Computed values

| Formula | Symmetry | Case | Theory | Remark | Result | lab value |
|---|---|---|---|---|---|---|
| Ba2 Cd1 F2 Te2 | P-4m2, tetragonal | - | DFT-HSE06 | - | computed smallest valence-to-conduction band gap at the same k-point 2.567 eV | - |
| Be2 Hg2 S5 Zn1 | I-4m2, tetragonal | - | PBE0 | - | computed smallest valence-to-conduction band gap at the same k-point 2.753 eV | - |
| huanzalaite (magnesium tungsten oxide) | - | - | revTPSS | - | computed smallest valence-to-conduction band gap at the same k-point 3.546 eV | band gap = 4.95 eV (77 K, excitation threshold of thermally stimulated luminescence) |
| ScAsO4 (scandium arsenate) | I41/a, tetragonal | - | GW (G0W0@HSE06) | - | computed smallest valence-to-conduction band gap at the same k-point 7.171 eV | - |
| AlN (aluminum nitride) | P42/mnm, tetragonal | -1.5% uniaxial strain parallel to [110] | DD-RSH-CAM | - | computed smallest valence-to-conduction band gap at the same k-point 6.088 eV | AlN (F-43m): smallest direct gap = 5.93 eV (film, spectroscopic ellipsometry) |
| F2 Se2 Sr2 Zn1 | P-4m2, tetragonal | - | DFT-HSE06 | - | computed smallest valence-to-conduction band gap at the same k-point 3.095 eV | - |
| SiP (silicon phosphide) | P-3m1, trigonal | +1% biaxial (0001) strain at constant perpendicular cell length | DFT (LDA) | doubtful: the gap is so narrow that the bands may be crossed or inverted | computed smallest valence-to-conduction band gap at the same k-point 1.611 eV | unstrained SiP (Cmc21): band gap = 1.71 eV |
| O6 S1 Sn1 Sr1 | P312, trigonal | - | DFT-HSE06 | - | computed smallest valence-to-conduction band gap at the same k-point 4.925 eV; shear modulus (VRH average) 55.54 GPa; Young's modulus E in the Hill approximation 143.9 GPa; C11 273.9 GPa; C12 134.0 GPa; C13 52.42 GPa | - |
| AgAlS2 (silver aluminium sulfide) | R-3m, rhombohedral | - | mTASK | - | computed smallest valence-to-conduction band gap at the same k-point 3.537 eV | AgAlS2 (chalcopyrite, I-42d): band gap = 3.13 eV |
| ordered Ga2CS0.5Se0.5 | I-4, tetragonal | at the lattice parameters of Al4C2SSe | DFT-PBEsol | - | computed smallest valence-to-conduction band gap at the same k-point 1.282 eV | - |
| Bi5 O12 Sb1 W1 | P1, triclinic | (010)-plane biaxial strain: +4.5% | DD-PBE0 | - | computed smallest valence-to-conduction band gap at the same k-point 3.799 eV | - |
| Ge1 Mg3 O8 Zn3 | C2/m, monoclinic | - | r²SCAN-L | - | computed smallest valence-to-conduction band gap at the same k-point 2.405 eV | - |